Ba2Pd3PtTl2In2 in C2, (10-1) surface by DFT (r2SCAN) → WF 3.36 eV
CuBe$_{2}$AlS$_{4}$ in I$\bar{4}$, #82 by DFT (r2SCAN) → atomic volume 16.3 Å3/atom
Mg$_{3}$In$_{2}$Ge$_{3}$Te$_{9}$ in P3m1, #156, (0001) slab by r2SCAN+rVV10 → γ$_{surf}$ 0.16 J m-2
ScZr$_{2}$Pt$_{2}$ in I4/mmm, #139 by a learned potential, on slabs that it relaxed and DFT didn't → average surface energy of the equilibrium crystal shape from slabs relaxed with a machine-learned potential rather than DFT 1.87 J m-2, surface area share of the dominant form in the equilibrium morphology (slabs relaxed by ML potential, not DFT) 56 %, flatness of the equilibrium crystal shape from slabs relaxed with a machine-learning potential rather than DFT 1.08, Wulff shape elongation (MLIP-relaxed slabs, no DFT relaxation) 1, Wulff shape sphericity (MLIP-relaxed slabs, no DFT relaxation) 0.94
cubic sodium molybdate by hybrid DFT (HSE06) → calculated E$_{g}$ 5.99 eV [lab value: optical gap 4.57 eV (absorption edge from [F(R)hv]^2 plot, UV-Vis diffuse reflectance)]
CaVSi2O6 in C2/c by r2SCAN+U → shear modulus G 65 GPa, E 164 GPa
FePd$_{12}$Pt$_{3}$ in Im$\bar{3}$m, #229 by DFT (r2SCAN) → maximum atomic magnetic moment μ$_{max}$ 3.60 μ_B, magnetic polarization J 0.44 T, magnitude of the spin polarisation P at the Fermi energy 54 %, FM stabilisation energy against the most favourable competing order 118 meV per magnetic atom
La$_{3}$Nd$_{4}$Al$_{8}$ThO$_{24}$ in R32, #155 by DFT (r2SCAN) (remark: 4f moments left out) → magnetization M 0.00 μB per atom
Bi$_{8}$Se in P$\bar{3}$m1, #164, (0001) slab by r2SCAN+D4 (remark: perhaps lowered by a distortion) → γ$_{surf}$ 0.33 J m-2
MoOsB4 in Pmmn by DFT (r2SCAN) → crystallographic density D$_{x}$ 9.94 g/cm3, energy above the convex hull of competing phases 9 meV atom⁻¹, E$_{coh}$ per atom 6.79 eV/atom, electronic density of states at the Fermi level N(E$_{F}$) 0.18 per eV per atom
NaScS$_{2}$ in R$\bar{3}$m, #166 by hybrid DFT (HSE06) → calculated E$_{g}$ 2.74 eV
Ag$_{2}$GaBSe$_{4}$ in I$\bar{4}$, #82, (1 2 1) slab by DFT (r2SCAN) → γ$_{surf}$ 0.41 J m-2
Sc$_{16}$AuGe$_{11}$ in P$\bar{4}$, #81 by DFT (r2SCAN) (remark: the magnetic order is undecided) → magnetization M 0.05 μB per atom
Sr2CaF6 in P-3m1 by a hybrid's calculation of manganese's light (HSE06 ΔSCF on r2SCAN+U's structure, scaled to measurement) → luminescence energy of divalent manganese 2.38 eV
Lu$_{3}$Pd$_{5}$ in Cmcm, #63, (1 1 1) slab by r2SCAN+rVV10 → WF 4.17 eV
Y$_{2}$Hf$_{5}$O$_{13}$ in P1, #1 by DFT (r2SCAN) → bulk modulus B$_{0}$ 208 GPa